DFT results

Within r2SCAN+rVV10, C9H4IN3S2 (P21/c) (remark: doubtful: it includes the strain energy of another functional's geometry) is found to have an E_f of 0.09 eV atom⁻¹.
SnGe (P63/mmc) was studied in r2SCAN meta-GGA, where its atomic volume equals 24.1 Å³ per atom.
Within r2SCAN meta-GGA, monoclinic PdAu2 (C2/m) (-1.2% strain applied along the [010] axis) is found to have a density of states within about 0.2 eV of the Fermi energy of 0.330 states/eV per atom and a σ (uniaxial, tension positive) of -0.685 GPa.
Within r2SCAN meta-GGA, KAgC2 (P42/mmc) is found to have a CBM effective mass of 0.37 m₀.
tetragonal MnFeSn2 (P4/mmm) was studied in PET-OMat-S (machine-learned potential) (remark: not the ground state), where its E_f equals 0.32 eV atom⁻¹.
tetragonal Pt5Sn2 (P4/mmm) (+1% strain applied along the [110] axis) was studied in DFT (PBEsol), where its density of states within about 0.2 eV of the Fermi energy equals 0.203 states/eV per atom, its total energy per atom referenced to zero strain equals 1.108 meV/atom and its σ (uniaxial, tension positive) equals 1.945 GPa.
KTlO (C2/m) (+1.6% uniaxial strain along [100], other dimensions held) was studied in N12, where its CBM effective mass equals 0.42 m₀.
Within LAK, orthorhombic KNaBi2Ti4O12 (Amm2) is found to have a theoretical smallest direct gap of 3.188 eV.
tetragonal FePdCu2 (I-4m2) was studied in DFT-LDA, where its bulk modulus equals 201 GPa.
Within B3LYP, orthorhombic Hg2Zn3S2Se3 (Imm2) is found to have a theoretical E_gap of 1.10 eV.
Within CHGNet 0.3.0 (machine-learned potential), rhombohedral Eu3HgSTe3 (R3m) is found to have an atomic volume of 31.3 Å³ per atom.
trigonal Sr3Ag2Zn2Sb4 (P-3m1) was studied in HSE06 hybrid DFT (remark: doubtful: it includes the strain energy of another functional's geometry), where its E_f equals -0.72 eV atom⁻¹.
Within DFT (PBEsol), MnCl2 (P4/nbm) is found to have a net magnetization of 0.00 μB per atom.
Within PBEsol+DMFT, orthorhombic Ca2Ru2Zn (Immm) is found to have a maximum PM-phase persistent d-shell moment of 0.087 μB, a maximum equal-time d-shell moment of 1.365 μB and a m*/m_band of 1.147.
Within DFT (PBEsol), hexagonal Co6BSiGe (P-6) (spin-restricted) is found to have an atomic volume of 10.0 Å³ per atom.
Within r2SCAN+D3(BJ), SnI3Br (Pmn21) is found to have an atomic volume of 44.9 Å³ per atom.
Within optPBE-vdW, trigonal V3MnGa2C2 (P-3m1) (P-3m1 ordering, 0% unlike pairs) (remark: doubtful: it includes the strain energy of another functional's geometry) is found to have an energy difference ΔE with respect to the P3m1 ordered configuration of -13.83 meV/atom.
Within HSE06 hybrid DFT, LaPt4Si (Cmmm) is found to have a theoretical E_gap of 0.00 eV.
3C-silver was studied in PET-OMat-S (machine-learned potential), where its longitudinal sound speed in the polycrystalline material equals 3.409 km/s, its S-wave velocity of the polycrystalline material equals 1.476 km/s and its Debye temperature (elastic) equals 189.9 K. In the lab, it shows a longitudinal speed of sound of 3700 m/s (298 K, approximate typical value), a transverse speed of sound of 1.66 km/s (polycrystal) and a Debye temperature of 215 K (fcc).
stibnite-type bismuth sulfide (under biaxial strain of +3% in the (100) plane) was studied in r2SCAN+D3(BJ), where its a equals 11.06 Å, its lattice parameter b equals 4.101 Å, its c lattice constant equals 11.40 Å, its mass per unit volume equals 6.604 g/cm3, its average nearest-neighbor distance ⟨d_NN⟩ equals 2.642 Å and its shortest S nearest-neighbour distance equals 2.582 Å. Experiment gives Bi2S3 (Pnma) a = 11.322 Å (powder X-ray diffraction, on the paper's own axes). Experiment gives unstrained Bi2S3 (Pnma) a density of 6.73 g/cm³.
tetragonal WFe2Ni (P4/mmm) ((001) in-plane biaxial strain of +1.6%, no out-of-plane cell relaxation) was studied in r2SCAN meta-GGA, where its theoretical E_gap equals 0.00 eV.
cubic Ta7Pd (Pm-3) was studied in OFR2, where its density of states within about 0.2 eV of the Fermi energy equals 1.121 states/eV per atom.
trigonal Hf3CrAl2C2 (P3m1) (in the unit cell of Ti3CrAl2C2) was studied in vdW-DF, where its density of states within about 0.2 eV of the Fermi energy equals 0.394 states/eV per atom.
Within DFT (PBEsol), tetragonal Mn4Fe2PbAs (P-4m2) (remark: doubtful) is found to have a mass per unit volume of 10.27 g/cm3, an average nearest-neighbor distance ⟨d_NN⟩ of 2.478 Å, an a of 4.054 Å, a c lattice constant of 6.034 Å and an As-site bond length averaged over the 8 nearest neighbours of 2.431 Å.